[DFT (LDA)] monoclinic Ge4S2TeSe (Pc, #7) (remark: doubtful: it includes the strain energy of another functional's geometry): ΔE_mix vs. Pmn21 Ge2SSe and Pmn21 Ge2STe = 10.03 meV atom⁻¹
[PET-OMAD-S (machine-learned potential)] Pb3Sn2SeTe4 (I4mm): volume per atom = 31.5 A^3/atom
[PET-OMat-S (machine-learned potential)] B2 TiCo (Pm-3m): volume per atom = 13.3 A^3/atom
[DFT-PBE] MnP-type nickel monosilicide(001) surface, 8.4 Å film: specific surface energy = 1.87 J/m2
[r2SCAN+D3(BJ)-ATM] monoclinic Ta-Nb compound Ta5Nb(100) surface (P2/m, #10), 8.5 Å film: N(EF) = 1.284 states/eV per atom
[PET-OMat-S+D3(BJ) (machine-learned potential)] monoclinic Bi2Sb2SeTe5 (Pm, #6), nanosheet, 1 layer: E_f = -0.13 eV per atom
[vdW-DF-cx] tetragonal Fe-Co-Ni compound Fe7Co4Ni3 (P4/mmm, #123): electronic density of states near the Fermi level (within about 0.4 eV) = 1.075 states/eV per atom, spin polarization P close to the Fermi level = -68.71 %, max. atomic spin moment ms = 2.685 μB
[DFT (LDA)] rhombohedral ZnCdTiSnO6 (R3, #146) (remark: doubtful: it includes the strain energy of another functional's geometry): ΔE_mix vs. R3 Cd2TiSnO6 and R3 Zn2TiSnO6 = 3.237 meV atom⁻¹
[revPBE] rhombohedral Ga2AsBi(11-20) surface (R3m, #160), 4.2 Å film: E_vac − E_CBM = 3.22 eV
[DFT-PBE] triclinic indium gallium aluminum arsenide (InGaAl6As8) (P1, #1) (remark: doubtful: it includes the strain energy of another functional's geometry): ΔE_mix vs. Cc GaAl3As4 and Cc InAl3As4 = 1.377 meV atom⁻¹
[DFT-PBE] SnPt2S3Se3, neutral Se vacancy (site 3 of 3) in a sheet, 27-atom cell (remark: doubtful): E_vac − E_CBM = 4.91 eV
[DFT-PBEsol] rocksalt lithium bromide: static dielectric constant κ = 12.5 [experiment: static permittivity = 13.23 (290 K)]
[DFT-PBE] trigonal TiSi3C4(11-20) surface (P3m1, #156), 6.3 Å film: mean nearest-neighbour distance = 1.844 angstrom, slab thickness between the outermost nuclei = 5.014 angstrom, minimum distance between any two atoms = 1.776 angstrom
[DFT-PBE] α-elemental iron(111) surface, 4.9 Å film: electronic density of states near the Fermi level (within about 0.2 eV) = 1.462 states/eV per atom, spin polarization P close to the Fermi level = -7.95 %, max. atomic spin moment ms = 2.740 μB
[PBE+D3(BJ)] monoclinic tungsten molybdenum telluride (WMoTe4) (Pm, #6): E_f = -0.16 eV per atom
[DFT-PBEsol] gold (Au), thin (111)-oriented layer, about 12 Å thick, with Pd for the outermost Au (remark: doubtful): electronic density of states near the Fermi level (within about 0.2 eV) = 0.575 states/eV per atom
[DFT-PBEsol] tetragonal titanium molybdenum carbide (TiMoC) (I-4m2, #119), (100) facet, 4.2 Å film: work function φ = 3.99 eV
[DFT-PBEsol] rhombohedral sodium chromium selenide (NaCrSe2) (R-3m, #166), (11-20) facet, 3.7 Å film: total magnetic moment per atom = 0.75 Bohr magnetons per atom
[revPBE] orthorhombic PdSeS(100) surface (Pca2_1, #29), 11.5 Å film: theoretical E_gap = 0.00 eV [experiment: bulk PdSeS (alloy, Pbca): band gap = 0.65 eV]
[WC] orthorhombic indium gallium phosphide (InGa2P3) (Imm2, #44), (010) facet, 5.9 Å film: E_vac − E_CBM = 5.18 eV
[DFT-PBEsol] orthorhombic Sr4Au4AsPBi2 (Imm2, #44), P_Au (q = 0) (next to 2 As and 1 P), 24-atom cell: average outward relaxation of the first-neighbor shell around the defect = 0.177 angstrom, largest displacement of a host atom = 0.236 angstrom
[optB88-vdW] rhombohedral hafnium tantalum carbide (HfTa3C4) (R-3m, #166), Hf_Ta (q = 0) (site 1 of 2), 32-atom cell, from the pure elements (remark: doubtful: it includes the strain energy of another functional's geometry): formation energy E_f = -0.78 eV
[MACE-MPA-0+D3(BJ) (machine-learned potential)] monoclinic TiSiN2O (Cc, #9) (remark: doubtful: it relaxed to a cell whose proportions differ from the given one's by over 8%): min. optical phonon freq. at Γ (imag. as negative) = 114.9 cm⁻¹
[PBE0@PBE] PbFBr (P4/nmm): theoretical widest band gap in the vicinity of the Fermi level = 4.200 eV, theoretical highest occupied to lowest unoccupied eigenvalue gap = 4.200 eV
[DFT-r2SCAN] strontium tin oxide (SrSnO2), nanosheet (remark: doubtful): VBM depth below vacuum = 1.12 eV
[RPBE] trigonal Co-Cu compound CoCu(10-10) surface (P-3m1, #164), 4.4 Å film: total magnetic moment per atom = 0.87 Bohr magnetons per atom
[r2SCAN+D3(BJ)] monoclinic MoSSe (Cm, #8), nanosheet, 1 layer: VBM depth below vacuum = 5.80 eV
[rev-vdW-DF2] rhombohedral tungsten(IV) sulfide, nanosheet, 3 layers (remark: doubtful): E_vac − E_CBM = 4.12 eV
[r2SCAN+D4] monoclinic In4Te2SeS (Cm, #8) (remark: doubtful: it includes the strain energy of another functional's geometry): E_f = -0.55 eV per atom
[PBE+D3(BJ)] cubic antiperovskite Ca3SnO, V_Sn (q = 0), 35-atom cell: theoretical widest band gap in the vicinity of the Fermi level = 0.431 eV, theoretical highest occupied to lowest unoccupied eigenvalue gap = 0.000 eV
[DFT-r2SCAN] SrAlSnH (P3m1): volume per atom = 22.4 A^3/atom
[DFT-PBE] hexagonal beryllium titanium boride (BeTiB) (P-6m2, #187): cell length a = 3.275 angstrom, c-axis lattice parameter = 3.153 angstrom